formula & space group & theory & V/N [A^3/atom] & lab value \\
\hline
AgNiO2 & C2/m & r2SCAN & 11 & AgNiO2 (R-3m): volume 11.45 Å³/atom (diffraction) \\